Ni3Sn (P63/mmc): theory against experiment

Resistivity at 300 K. Experiment gives 6.5 μΩ cm (single crystal, 300 K, resistivity with current along c). Calculations give 10.84 μΩ cm with PBEsol, 11 μΩ cm with PBEsol + SOC and 11.6 μΩ cm with r²SCAN.

Formation energy. Experiment gives -99.6 kJ/mol, or -0.258 eV/atom (formation enthalpy, LT, 298 K, nominal composition Ni0.74Sn0.26, tin solution calorimetry). Calculations give -0.158 eV/atom with HSE06, -0.251 eV/atom with AM05, -0.203 eV/atom with SevenNet-0 (machine-learned potential), -0.273 eV/atom with SOGGA, -0.177 eV/atom with PET-OMat-S (machine-learned potential), -0.127 eV/atom with r²SCAN, -0.173 eV/atom with PBE, -0.155 eV/atom with r2SCAN+rVV10, -0.161 eV/atom with optPBE-vdW, -0.206 eV/atom with SevenNet-l3i5 (machine-learned potential), -0.224 eV/atom with PBEsol, -0.145 eV/atom with LDA, -0.16 eV/atom with OFR2 and -0.193 eV/atom with RPA@r2SCAN.

Lattice constant a. Experiment gives 5.295 Å (LT, XRD) and 5.29 Å (Ni3Sn type, low-temperature form). Calculations give 5.312 Å with PBE, 5.249 Å with r²SCAN and 5.231 Å with PBEsol.

Lattice constant c. In the lab it is 4.244 Å (D0_19) and 4.243 Å (DO19 (r)). Calculations give 4.258 Å with PBE, 4.21 Å with r²SCAN and 4.194 Å with PBEsol.

Volume. In the lab it is 12.89 Å³/atom (diffraction). Calculations give 12.53 Å³/atom with PET-MAD-S 1.6 (machine-learned potential), 13.18 Å³/atom with BEEF-vdW, 12.37 Å³/atom with HSE12, 13.15 Å³/atom with optPBE-vdW, 12.47 Å³/atom with HSE06, 12.09 Å³/atom with HSEsol+SOC, 12.29 Å³/atom with MS0, 12.52 Å³/atom with r2SCAN+SOC, 12.51 Å³/atom with vdW-DF3-opt1, 12.42 Å³/atom with PBEsol, 12.97 Å³/atom with optB88-vdW, 12.06 Å³/atom with LDA, 12.53 Å³/atom with r²SCAN and 13.19 Å³/atom with PBE.

Band gap. In the lab it is 0 eV (metallic, no gap). Calculations give 0.00 eV with vdW-DF3-opt1, 0.00 eV with revTPSS, 0.00 eV with TM, 0.00 eV with r2SCAN-L, 0.00 eV with PBE, 0.00 eV with r²SCAN, 0.00 eV with HSEsol+SOC, 0.00 eV with PBEsol+SOC, 0.00 eV with optB88-vdW, 0.00 eV with HSE12, 0.00 eV with PBEsol+DMFT, 0.00 eV with LDA+SOC, 0.00 eV with HSE06 and 0.00 eV with LDA.